| formula | symmetry | system | method | remark | result | expt. |
|---|---|---|---|---|---|---|
| La₂RhAu | No. 160 | - | PET-MAD-S 1.6 (machine-learned potential) | - | volume 27.5 Å³/atom | - |
| Ir₄Mg₄AlB | No. 12 | - | GGA-PBEsol | - | density of states within about 0.2 eV of the Fermi level 0.348 states/eV per atom; shear modulus (Hill average) 55.50 GPa; Young's modulus (Hill average) 146.7 GPa; Poisson's ratio (Hill average) 0.322; longitudinal speed of sound in a polycrystal 4.687 km/s; transverse speed of sound in a polycrystal 2.402 km/s | - |
| SmOsGe₃ | No. 107 | - | GGA-PBEsol | - | formation energy -0.44 eV/atom | - |
| MgMoRh2 | P4/mmm | - | r²SCAN | - | elastic constant C33 218.2 GPa; elastic constant C44 120.3 GPa; Poisson's ratio (Hill average) 0.270; longitudinal speed of sound in a polycrystal 5.777 km/s; transverse speed of sound in a polycrystal 3.243 km/s; elastic Debye temperature 438.7 K | - |
| PtSSe | No. 12 | +1.2% (100) biaxial strain | r²SCAN+D3(BJ) | - | lattice constant a 11.37 Å; lattice constant b 3.644 Å; lattice constant c 6.321 Å; density 7.874 g/cm³; mean distance to the nearest neighbour 2.432 Å; shortest distance from Se to its first shell of neighbours 2.506 Å | - |
| In₂GaAlAs₄ | No. 156 | constrained to the In₂GaAlP₄ lattice | PET-OMAD-S (machine-learned potential) | - | lowest optical phonon at the zone centre (negative if imaginary) 19.27 cm⁻¹ | - |
| Ca3ZnO | Pm-3m | - | HSE | doubtful: it includes the strain energy of another functional's geometry | formation energy -1.20 eV/atom | - |
| Ba2MnZn2P2O2 | I4/mmm | - | HSE | - | volume 18.7 Å³/atom | - |
| LiF₃ | No. 166 | - | r²SCAN | doubtful: it relaxed to a cell whose proportions differ from the given one's by over 8% | formation energy -1.36 eV/atom | - |
| CsHgInF6 | P312 | - | GGA-PBEsol | - | elastic constant C33 23.81 GPa; elastic constant C44 9.31 GPa; Poisson's ratio (Hill average) 0.359; longitudinal speed of sound in a polycrystal 2.726 km/s; transverse speed of sound in a polycrystal 1.278 km/s; elastic Debye temperature 154.5 K | - |
| B19 TiAu martensite | - | - | TPSS | - | net magnetic moment 0.49 μB/atom | - |
| TiMoCu | No. 129 | - | PET-MAD-S 1.6 (machine-learned potential) | - | bulk modulus 152 GPa | - |
| CoPt₃Si₈ | No. 65 | - | r²SCAN+SOC | - | volume 15.0 Å³/atom | - |
| In₆P₄SbAs | No. 8 | - | GGA-PBEsol | - | bulk modulus 59 GPa | - |
| Sn2GeSi | P-6m2 | - | r²SCAN | doubtful: the gap is so narrow that the bands may be crossed or inverted | calculated smallest direct gap 0.080 eV | - |
| metallic silver | - | +3% (111) biaxial strain | SCC-DFTB (tight binding) | - | volume 19.7 Å³/atom | unstrained Ag (Fm-3m): volume 17.05 Å³/atom (293 K, diffraction) |